Within HSE06 hybrid DFT, a neutral Sr vacancy in SrCaMnO4 [I4mm] (28-atom cell, from the pure elements) (remark: doubtful: it includes the strain energy of another functional's geometry) is found to have a defect formation energy of 10.0 eV.
A neutral Sn vacancy (site 1 of 3) in Sn3GeSSe7 [P3m1] (48-atom cell, from the pure elements) was studied in SCAN+rVV10 (remark: doubtful: it includes the strain energy of another functional's geometry), where its defect formation energy equals 2.4 eV.
Ca substituting for Sc in RbKSc$_{2}$S$_{4}$ [P$\bar{6}$m2] (1 in 8) was studied in rev-vdW-DF2 (remark: doubtful: it includes the strain energy of another functional's geometry), where its substitution energy equals 1.8 eV.
Within DFT (PBEsol), Cl substituting for O in HfZr3O [R-3m] (1 in 7) is found to have a substitution energy of 4.4 eV.
Within r2SCAN meta-GGA, a neutral native La interstitial in La$_{4}$BiAsSe$_{2}$ [P2/m] (32-atom cell, from the pure elements) is found to have a defect formation energy of 3.5 eV.
A neutral In vacancy defect (site 3 of 6) in In$_{6}$Ga$_{2}$Te$_{3}$Se$_{5}$ [P3m1] (48-atom cell) was studied in HSE06+D3(BJ), where its largest spin moment on one atom equals 0.094 μB.
MgTi2C [R-3m] was studied in r2SCAN+D3(BJ) (remark: doubtful: it includes the strain energy of another functional's geometry), where its energy of formation equals -0.6 eV per atom.
Within r2SCAN meta-GGA, the (10$\bar{1}$0) facet of AgTlO$_{2}$ [R$\bar{3}$m] (9.9 Å film) is found to have a work function of 5.9 eV.
Within optB88-vdW, the (110) facet of Nb$_{4}$Mo [I4/m] (10.3 Å film) (remark: doubtful: it includes the strain energy of another functional's geometry) is found to have a surface energy of 2.7 J/m².
Within MACE-MPA-0 (machine-learned potential), Ti$_{6}$IrCu [Pm$\bar{3}$] is found to have a volume of 15 Å³ per atom.
Experimentally, undoped TeO3 (VF3-type rhombohedral (phase I, beta-TeO3), R-3c) has a band gap of 3.25 eV (powder). Within HSE06 hybrid DFT, Al substituting for Te in beta-tellurium trioxide (1 in 8) is found to have a calculated widest gap near the Fermi level of 1.431 eV, a calculated gap between filled and empty levels of 0.000 eV, a net spin moment of the cell of 3 μB and a largest spin moment on one atom of 0.445 μB.
A neutral Sb interstitial in CaTlSbCl6 [P312] (27-atom cell) was studied in DD-RSH-CAM, where its calculated widest gap near the Fermi level equals 2.909 eV, its calculated gap between filled and empty levels equals 2.909 eV, its net spin moment of the cell equals 1 μB and its largest spin moment on one atom equals 0.594 μB.
Within DFT (PBEsol), Mg substituting for Sb in K$_{2}$TlSbCl$_{6}$ [R3] (1 in 4) is found to have a lattice constant a of 7.521 Å, a lattice constant c of 19.23 Å, a mean distance from the doped site to its 6 nearest neighbours of 2.518 Å and a change in volume per atom of -4.223 %.
Ga substituting for Pb (site 2 of 3) in Pb4SSe3 [Imm2] (1 in 16) was studied in optB88-vdW (remark: doubtful: it includes the strain energy of another functional's geometry), where its substitution energy equals 0.9 eV.
Measurements on Zn2SiO4 (willemite, R-3) find a band gap of 5.4 eV. zinc silicate phase II was studied in DD-RSH-CAM, where its calculated widest gap near the Fermi level equals 6.896 eV and its calculated gap between filled and empty levels equals 6.896 eV.
Within r2SCAN+D3(BJ), a sheet of Bi2Sb2S3Se3 [Pmc21] (1 layer) is found to have a cleavage energy of 0.5 J/m².
Within DFT (PBEsol), a neutral Y-on-Rh antisite in Y$_{2}$Ir$_{3}$Rh [R$\bar{3}$m] (24-atom cell, from the pure elements) is found to have a defect formation energy of 2.0 eV.
The neutral Li interstitial in YSc$_{5}$InN$_{7}$ [Cm] (28-atom cell, from the pure elements) was studied in r2SCAN meta-GGA, where its defect formation energy equals 2.5 eV.
Within DFT (PBEsol), a neutral Mg vacancy defect (12-fold site) in Mg$_{6}$CuGa$_{2}$ [P$\bar{6}$2m] (27-atom cell, from the pure elements) is found to have a defect formation energy of 1.0 eV.
Within r2SCAN meta-GGA, Ni$_{6}$AgBi [P4/mmm] is found to have an energy of formation of 0.3 eV per atom.
Within DFT (PBEsol), the (10$\bar{1}$0) facet of LaIrAl [P$\bar{6}$2m] (18.3 Å film) is found to have a density of states within about 0.2 eV of the Fermi level of 0.737 states/eV per atom.
Within r2SCAN+SOC, a neutral native Nb interstitial in TaNb$_{2}$MoS$_{8}$ [Pmm2] (24-atom cell) is found to have a density of states within about 0.4 eV of the Fermi level of 0.213 states/eV per atom.
A neutral Fe vacancy in MnFe2Co3Ni6 [P2/m] (24-atom cell) was studied in r2SCAN meta-GGA, where its density of states within about 0.4 eV of the Fermi level equals 0.756 states/eV per atom, its spin polarisation near the Fermi level equals -62.49 %, its net spin moment of the cell equals 34.4 μB and its largest spin moment on one atom equals 3.490 μB.
Within DFT (PBEsol), the (110) surface of Ir2Rh [I4/mmm] (9.5 Å film) is found to have a work function of 5.5 eV.
The (010) facet of Mg$_{2}$Nb$_{2}$O$_{7}$ [C2/m] (4.4 Å film) was studied in HSE06 hybrid DFT, where its calculated smallest direct gap equals 5.291 eV.
Within r2SCAN meta-GGA, the (001) facet of MnAu$_{8}$Cu$_{2}$ [C2/m] (12.1 Å film) is found to have a density of states within about 0.2 eV of the Fermi level of 0.298 states/eV per atom and a spin polarisation near the Fermi level of -6.63 %.
Within r2SCAN meta-GGA, the (100) facet of beta-zirconium monosilicide [Cmcm] (5.6 Å film) is found to have a density of states within about 0.2 eV of the Fermi level of 0.674 states/eV per atom.
LiZnCl3 [C2/m] was studied in HSE06+D3, where its volume equals 23 Å³ per atom.
A neutral Y vacancy defect in Y$_{6}$In$_{2}$NO [Fm$\bar{3}$m] (40-atom cell) was studied in r2SCAN meta-GGA, where its mean outward shift of the defect site's first shell of neighbours equals 0.094 Å and its largest shift of a host atom equals 0.135 Å.
The (001) facet of TiGa$_{2}$ [I4$_{1}$/amd] (12.1 Å film) was studied in HSE06 hybrid DFT (remark: doubtful: it includes the strain energy of another functional's geometry), where its surface energy equals 1.4 J/m².
The (11$\bar{2}$0) facet of RuNi$_{2}$Cu$_{2}$ [R$\bar{3}$m] (7.7 Å film) was studied in PET-OMat-S (machine-learned potential), where its surface energy equals 2.1 J/m².
platinum triiodide [P321] was studied in MACE-MPA-0 (machine-learned potential), where its volume equals 34 Å³ per atom.